When TiCuAl5 (P4/mmm) is calculated with PET-OMat-S (machine-learned potential), the volume is 16.0 A^3/atom.
We ran PBEsol on Li2PbS3 (Imm2) and found that its volume is 22.5 A^3/atom.
We ran LDA on Cs2NaAsBr2Cl4 (I4/mmm) and found that its volume is 28.2 A^3/atom.
When AgHg2I5 (P1) is calculated with r2SCAN, the volume is 42.5 A^3/atom.
Measurements on unstrained CdSe (P63mc) find a volume of 28.05 Å³/atom (diffraction). When zincblende CdSe (-3% biaxial strain in the (110) plane) is calculated with B3PW91, the volume is 28.3 A^3/atom.
When SiGeO4 (Pnc2) is calculated with PBEsol, the volume is 8.5 A^3/atom.
In experiments on LaAg (Pm-3m), the volume is 26.58 Å³/atom (diffraction). We ran MACE-MPA-0 (machine-learned potential) on CsCl-type LaAg (Pm-3m) and found that its volume is 28.1 A^3/atom.
Measurements on KLaTe2 (R-3m) find a volume of 38.36 Å³/atom (diffraction). We ran PBEsol on KLaTe2 (R-3m) and found that its volume is 37.7 A^3/atom.
We ran rVV10+SOC on ordered Si0.5Ge0.5 (P3m1) (+4.5% biaxial strain in the (0001) plane) and found that its volume is 24.0 A^3/atom.
When MgZrIrTl (F-43m) is calculated with TM, the volume is 18.1 A^3/atom.
When GeSnS2Se2 (Cm) is calculated with r2SCAN+D3(BJ), the volume is 23.0 A^3/atom.
When Mg3NiPd2 (P4/mmm) is calculated with optB86b-vdW, the volume is 15.1 A^3/atom.
Experimentally, SnSe2 (P-3m1) has a volume of 25.73 Å³/atom (diffraction). We ran r2SCAN+rVV10 on SnSe2 (R-3m) and found that its volume is 26.8 A^3/atom.
When Ca4Zn4Si3Ge (Imm2) is calculated with PBEsol, the volume is 20.5 A^3/atom.
When ScAg2Zn3 (P6/mmm) is calculated with PBEsol, the volume is 16.6 A^3/atom.
When Cd7S2Se3Te2 (R3m) is calculated with r2SCAN+rVV10, the volume is 29.1 A^3/atom.
Measurements on Ba2CdS3 (Pnma) find a volume of 27.77 Å³/atom (diffraction). When Ba2CdS3 (Immm) is calculated with MACE-MPA-0 (machine-learned potential), the volume is 29.2 A^3/atom.
When ordered Ta0.5Nb1.5Se (P4mm) is calculated with SCAN+rVV10, the volume is 19.0 A^3/atom.
We ran r2SCAN on Pd3Cu (I4/mmm) and found that its volume is 14.2 A^3/atom.
When VRu (Pm-3m) is measured, the volume is 13.50 Å³/atom (diffraction). When B2 VRu (Pm-3m) is calculated with PBEsol, the volume is 13.1 A^3/atom.
We ran r2SCAN on K2NbRuO6 (Fm-3m) and found that its volume is 12.2 A^3/atom.
We ran PET-MAD-S 1.6 (machine-learned potential) on GeSnSSe (R-3m) and found that its volume is 23.6 A^3/atom.
We ran vdW-DF3-opt2 on Ti2CoAl2 (I4mm) and found that its volume is 14.4 A^3/atom.
When LaAuGa2Al4 (P4/mmm) is calculated with optB86b-vdW, the volume is 19.4 A^3/atom.